Computed values

At the PBEsol level, KHBr2 (I4/mcm) shows a calculated widest gap near the Fermi level of 4.402 eV and a calculated gap between filled and empty levels of 4.402 eV.

According to r²SCAN+D3(BJ), the (10-10) surface of Sc3ZnGa3Ge2 (scandium zinc gallium germanide) (P-62m) (5.9 Å thick film) has a work function of 3.4 eV.

According to sX-LDA, the (101) surface of AgTlI2 (I4/mcm) (11.1 Å film) has an ionization energy of 6.3 eV.

At the HISS level, CoPt (P-1) shows a density of states within about 0.4 eV of the Fermi level of 0.263 states/eV per atom, a spin polarisation near the Fermi level of -13.10 % and a largest spin moment on one atom of 2.337 μB. When CoPt (P4/mmm) is measured, the ordered moment is 1.7 μB (for Co, on a powder).

At the HSE06 level, a neutral Fe-on-Yb antisite (Fe_Yb) in C15 YbFe2 (Fd-3m) (24-atom simulation cell) (remark: doubtful: the cells may be in different spin or electronic states, so their differences needn't come from the stated change) shows a density of states within about 0.4 eV of the Fermi level of 0.767 states/eV per atom, a spin polarisation near the Fermi level of -70.65 %, a net spin moment of the cell of 42.42 μB and a largest spin moment on one atom of 3.199 μB.

At the r2SCAN level, Zr6MnZn5 (Immm) shows a volume of 18 Å³/atom.

According to PBEsol, a neutral Cu-on-Si antisite (Cu_Si) (4-fold site) in Ca2Cu4ZnSi3 (calcium copper zinc silicide) (P-4m2) (30-atom simulation cell) has a density of states within about 0.4 eV of the Fermi level of 0.425 states/eV per atom.

At the r²SCAN-L level, Zn4Se3Te (I-42m) shows a formation energy of -0.7 eV/atom.

According to r2SCAN, intermetallic Ir3Pt2Ni (P-1) has a volume of 14 Å³/atom.

According to SG4, the Y2C electride (11-20) surface (5.3 Å thick film) (remark: doubtful: it includes the strain energy of another functional's geometry) has a surface energy of 1.5 J/m2.

At the PBEsol+DMFT level, Hf2ZrV2Se10 (hafnium zirconium vanadium selenide) (C2/m) shows a largest lasting moment of a d shell in the paramagnet of 1.187 μB, a largest instantaneous moment of a d shell of 2.046 μB and a mass enhancement of the quasiparticles of 1.921.

At the r2SCAN level, neutral F in an interstitial position (F_i) in VTaO4 (vanadium tantalum oxide) (C2/m) (36-atom simulation cell) shows a net spin moment of the cell of 11 μB and a largest spin moment on one atom of 1.561 μB.

At the TASK level, the (0 0 1) surface of Rb2CdF4 (rubidium cadmium fluoride) (I4/mmm) (13.8 Å thick film) (remark: doubtful: the result may have an error that comes from the set-up or the analysis) shows a calculated band gap of 5.9 eV.

At the HSE06 level, a neutral Hf monovacancy (V_Hf) (site 2 of 2) in Hf4NbC5 (hafnium niobium carbide) (C2/m) (pure-element reservoirs, 30-atom supercell) (remark: doubtful: it includes the strain energy of another functional's geometry) shows a formation energy of 9.2 eV.

According to PBEsol, a neutral Ba monovacancy (V_Ba) (site 1 of 2) in Ba3Fe2BiO9 (barium iron bismuth oxide) (P-3m1) (30-atom simulation cell) has a density of states within about 0.4 eV of the Fermi level of 0.232 states/eV per atom, a spin polarisation near the Fermi level of -29.11 %, a net spin moment of the cell of 12.17 μB and a largest spin moment on one atom of 2.307 μB.

At the LDA level, the intermetallic CaMgPt2Al2 (10-10) surface (P-3m1) (15.2 Å thick film) shows a work function of 4.4 eV.

At the PBEsol level, a neutral Te monovacancy (V_Te) (site 2 of 3) in Sr2GeTe4 (Ama2) (pure-element reservoirs, 28-atom supercell) shows a formation energy of 1.4 eV.

According to r2SCAN, K2RuCl4Br2 (I4/mmm) has a lattice constant a of 7.000 Å, a lattice constant c of 10.12 Å, a density of 3.220 g/cm³, a mean distance to the nearest neighbour of 2.627 Å and a shortest distance between two atoms of 2.331 Å.

According to r2SCAN, a neutral Hf monovacancy (V_Hf) in a sheet of Hf2ZrS2Se4 (pure-element reservoirs, 27-atom supercell) (remark: doubtful: the cell, or its vacuum, may be too small for this result) has a formation energy of 8.3 eV.

According to r2SCAN, Sc2S3 (Fddd) has a volume of 21 Å³/atom.

At the r²SCAN+rVV10 level, Sr2PbO4-type Mn2GeO4 (remark: not the ground state) shows a net magnetic moment of 1.4 μB/atom.

According to r2SCAN, NbVMo2B4 (niobium vanadium molybdenum boride) (Amm2) has a density of states within about 0.2 eV of the Fermi level of 0.424 states/eV per atom.

At the PBEsol level, Ga on the Ge site (Ga_Ge) (6-fold site) in Al6Ge5 (aluminum germanide) (R-3c) (sublattice concentration 1/30) (remark: doubtful) shows a substitution energy of 0.3 eV.

According to r²SCAN+D3(BJ)-ATM, the (1 1 0) surface of Ca4Al2N (calcium aluminum nitride) (I41/amd) (5.1 Å thick film) has a work function of 2.4 eV.

According to r2SCAN, Pd3PtSi4 (palladium platinum silicide) (Pm) has a density of states within about 0.4 eV of the Fermi level of 0.258 states/eV per atom, a shear modulus (Hill average) of 73.96 GPa, a Young's modulus (Hill average) of 193.6 GPa, an energy of mixing from PtSi and PdSi in the Pnma structure of -6.531 meV/atom, a Poisson's ratio (Hill average) of 0.309 and a longitudinal speed of sound in a polycrystal of 5.527 km/s.

According to PBEsol, Ti on the Sc site (Ti_Sc) in intermetallic ScZnGaAl (Pmmm) (sublattice concentration 1/8) has a density of states within about 0.4 eV of the Fermi level of 0.318 states/eV per atom.

According to PBEsol, Pt2Ni2Cu5Al (C2) has a density of states within about 0.4 eV of the Fermi level of 0.550 states/eV per atom.

At the MACE-MPA-0 (machine-learned potential) level, the YScFe2CGe2 (0 1 0) surface (Cm) (7.7 Å thick film) shows a surface energy of 1.7 J/m2.

At the rMS-RPBEl level, the (11-20) surface of MoAs (molybdenum arsenide) (P-6m2) (5.0 Å thick film) (remark: doubtful: it includes the strain energy of another functional's geometry) shows a surface energy of 1.5 J/m2.

According to HSE06, the intermetallic Pd5Zn4Al (1 1 0) surface (P4/mmm) (6.6 Å thick film) has a calculated band gap of 0.0 eV.

At the PBEsol level, intermetallic Ta4Mo2ZnGa3 (Amm2) shows a formation energy of -0.2 eV/atom.

At the PBEsol+SOC level, Nb on the Cd site (Nb_Cd) in CdTe (cadmium telluride) (25% Nb substitution) (remark: doubtful: the moment doesn't fit the electron count, so bands are partly filled on this k-mesh) shows a net spin moment of the cell of 2.777 μB and a largest spin moment on one atom of 1.593 μB.